AlHfO6Ta in P4_2nm, tetragonal, using the AlGeTaO6 cell parameters by GGA-PBEsol → calculated bandgap energy 2.88 eV
Pt12FeNi2 in I4/m by PBEsol+DMFT → calculated bandgap energy 0.00 eV
IrTe6Br3 in R-3c, +1.5% uniaxial strain along [0001] by GLLB-SC → calculated bandgap energy 1.57 eV
As2Ba2CuNi in P-6m2, hexagonal, using the Sr2NiCuAs2 cell parameters by PBEsol+SOC → calculated bandgap energy 0.00 eV
CoCuNbRh in F-43m, cubic by PBEsol+SOC → calculated bandgap energy 0.00 eV
As2Cs3Li3 in R-3m, rhombohedral by HSE → calculated bandgap energy 1.68 eV
CaRh5 in P6/mmm by PBEsol+DMFT → calculated bandgap energy 0.00 eV
GeMgO6Te in P312, trigonal by GW (G0W0@HSE06) → calculated bandgap energy 6.25 eV
PdCuSn4 in P4/mmm, +1.5% uniaxial strain along [001] by mBEEF → calculated bandgap energy 0.00 eV
GaIn4N5 in I4/m, tetragonal, uniaxial [100] strain of +0.8% by HSE → calculated bandgap energy 1.22 eV [measured: Ga0.2In0.8N (alloy, P63mc): band gap = 0.98 eV (film, 10 K, photoluminescence)]
VCo6Ge in P4/mmm, -1% biaxial strain in the (001) plane by r²SCAN (remark: doubtful) → calculated bandgap energy 0.00 eV
Bi2O9Si3 in P6_3/m, hexagonal, under 2 GPa by evGW0@PBEsol → calculated bandgap energy 5.59 eV
germanium monoselenide in P6_3/mmc, hexagonal by SCAN → calculated bandgap energy 0.00 eV [measured: GeSe (Pnma): band gap = 1.0 eV (single crystal, optical absorption)]
C6F4I2 in P2_1/c, monoclinic, biaxially strained by +2% in the (001) plane, cell otherwise fixed by HSE06+D3 → calculated bandgap energy 4.01 eV
AuIn in Pnma, orthorhombic by HSE → calculated bandgap energy 0.00 eV [measured: AuIn (phase not stated): band gap = 0 eV (a metal, no gap)]
LaAu4Ge3 in P4/mmm by BLYP → calculated bandgap energy 0.00 eV
A15 Nb3Sn in Pm-3n, +2.4% uniaxial strain along [001] by GGA-PBEsol → calculated bandgap energy 0.00 eV [measured: unstrained Nb3Sn (A15, Pm-3n): band gap = 0 eV (a metal, no gap)]
F6HgMgNa2 in R3, rhombohedral by DFT-LDA → calculated bandgap energy 2.62 eV
As2Ga2In3Sb3 in Cm, monoclinic by HSE → calculated bandgap energy 0.18 eV
B2GeHf4Zn in P-6m2, hexagonal by GGA-PBEsol → calculated bandgap energy 0.00 eV
Ag2Cd3Sn in C2/m by r²SCAN → calculated bandgap energy 0.00 eV
Zr3PtPdNiAl3 in P-62c by GGA-PBEsol → calculated bandgap energy 0.00 eV
Zn3Al2S5Se in R3 by r²SCANh → calculated bandgap energy 3.47 eV
Na2Se5 in C2/m, monoclinic, +1.5% shear deformation between [001] and [010] by evGW0@r²SCAN → calculated bandgap energy 1.40 eV
TiOBr in Pmmn by r²SCAN+rVV10 → calculated bandgap energy 0.00 eV [measured: band gap = 1.65 eV]
In4Ga2Se5S in P3m1, at 8 GPa by rev-vdW-DF2 → calculated bandgap energy 0.63 eV
TaNb9 in P4/mmm by MS-B86bl → calculated bandgap energy 0.00 eV
O4TaTi in P2_1/c, monoclinic by r²SCAN → calculated bandgap energy 0.22 eV
SrMnCl4 in P2/m, spins up-up-down by DD-r²SCANH → calculated bandgap energy 6.80 eV
Ga3B3As4Bi2 in P3m1 by HSEsol → calculated bandgap energy 0.00 eV
Br2H6SSe in R3m, rhombohedral, (0001) in-plane biaxial strain of +1% by r²SCAN+D3(BJ) (remark: doubtful: it relaxed to a cell whose proportions differ from the given one's by over 8%) → calculated bandgap energy 4.69 eV
Rb3ClBr2 in P-3m1 by evGW0@r²SCAN → calculated bandgap energy 7.59 eV